Simulation summary

formula, space group, case, functional, remark, result, experiment
Fe6AlSi, P4/mmm, -, r²SCAN, -, B0 163 GPa, -
ZnAl2SnN4, #8, -, WC, doubtful: it includes the strain energy of another functional's geometry, ΔEf -0.9 eV per atom, -
BaTlO6I, P312, -, MACE-MPA-0 (machine-learned potential), -, lowest zone-centre optic mode frequency (negative when imaginary) 56.65 cm⁻¹, -
Rb2TlScCl6, P4/mmm, on the lattice of Cs2TlScCl6, r²SCAN, -, density of states within about 0.2 eV of the Fermi energy 0.163 states/eV per atom, -
ordered Ba2.5Sr1.5CaZn, #107, I4mm order with 29% unlike pairs, PET-OMat-S (machine-learned potential), -, ΔEf 0.0 eV per atom, -
ordered Hf0.5Zr0.5O2, #65, -, HSE, -, computed minimum vertical band gap 5.339 eV; hole conductivity effective mass (directional harmonic mean) 1.845 m0, -
CaInF6, Fm-3m, -1.5% biaxial strain in the (001) plane, r²SCAN, -, energy difference ΔE with respect to the unstrained lattice 5.217 meV per atom; half-trace of the in-plane stress tensor (compression negative) -2.357 GPa, -
BaCu2P2, #129, -, r²SCAN, -, density of states within about 0.2 eV of the Fermi energy 0.382 states/eV per atom, -
FeCo2Ga, #225, at 3 GPa, r²SCAN, -, cell volume per atom 11 Å3/atom, FeCo2Ga (Fm-3m) at ambient pressure: volume = 11.80 Å³/atom (diffraction)
C6H14N4O4Te2, #2, at 1 GPa, rev-vdW-DF2, -, computed E_gap 1.4 eV, -
Mg2Zr2Mn, #139, -3% uniaxial strain along [110], mBEEF, -, density of states within about 0.2 eV of the Fermi energy 0.707 states/eV per atom, -
Ni3Te4, #12, -, revTPSS, -, density of states within about 0.2 eV of the Fermi energy 0.582 states/eV per atom, -
Mn2Pd3Al, P4mm, spins alternating (101) planes, r²SCAN, -, density of states within about 0.4 eV of the Fermi energy 0.396 states/eV per atom; largest local spin magnetic moment μ_spin 4.034 μB, -
TlLi2BiCl6, #148, -, HSE, -, ΔEf -1.4 eV per atom, -
Ta2Mo5, #166, -, PET-OMat-S (machine-learned potential), -, lowest zone-centre optic mode frequency (negative when imaginary) 139.2 cm⁻¹, -
C11b Cr2Al, #139, +1% uniaxial strain along [001], DFT-LDA, -, "density of states within about 0.2 eV of the Fermi energy 0.834 states/eV per atom; Fermi velocity averaged over the Fermi surface 2.828 10⁵ m/s; energy difference ΔE with respect to the unstrained lattice 0.929 meV per atom; uniaxial stress (+ tensile, − compressive) 2.488 GPa", -
ordered Hf0.5Ti0.5Rh3, #123, +2.4% biaxial strain in the (001) plane, HSE, -, computed E_gap 0.0 eV, -
Hf4GaS8, #216, -, MS1, -, cell volume per atom 22 Å3/atom, -
Sr2TiOsO6, #225, -, r²SCAN, -, cell volume per atom 12 Å3/atom, -
CoPd5, #65, -, EAM (force field), without LO-TO splitting, maximum zone-center phonon frequency (no LO-TO splitting) 227 cm⁻¹, -
CuSnSb2, #122, -0.75% biaxial strain in the (001) plane, r²SCAN, -, cell volume per atom 29 Å3/atom, -
copper germanium selenide (Cu2GeSe3), #36, -, TASK, -, CBM effective mass 0.09 m0, -
CaBiSe2Br, #12, -, N12, -, hole conductivity effective mass (directional harmonic mean) 1.863 m0, -
B19 WIr, #51, -, HSE, -, ΔEf -0.3 eV per atom, -
CdMnS2, #8, -1% biaxial strain in the (100) plane, HSE, -, computed E_gap 2.7 eV, "unstrained Mn0.5Cd0.5S (alloy): optical gap = 2.24 eV (powder, direct-gap plot, (αhν)^2, diffuse reflectance Tauc plot)"
In4Ga2AlAs7, C2, +1.6% biaxial strain in the (001) plane, GGA-PBEsol, -, energy difference ΔE with respect to the unstrained lattice 3.896 meV per atom; half-trace of the in-plane stress tensor (compression negative) 1.571 GPa, -
B2 TiRu, Pm-3m, -, PET-OMat-S (machine-learned potential), -, B0 206 GPa, -
C54 TiGe2, Fddd, +3% uniaxial strain along [100], GGA-PBEsol, -, cell volume per atom 16 Å3/atom, unstrained TiGe2 (Fddd): volume = 15.97 Å³/atom (diffraction)
Ti4RuAlC2, #187, -, GGA-PBEsol, -, density of states within about 0.2 eV of the Fermi energy 0.647 states/eV per atom, -
YAgAl, #62, -, r²SCAN, -, vt (polycrystal) 2.830 km s⁻¹; θD^el 337.2 K, -
ordered In2.5Ga0.5S4, #82, -, HSE, -, density of states within about 0.4 eV of the Fermi energy 0.220 states/eV per atom, -
W2RuPt, #123, -, GGA-PBEsol, -, ΔEf -0.2 eV per atom, -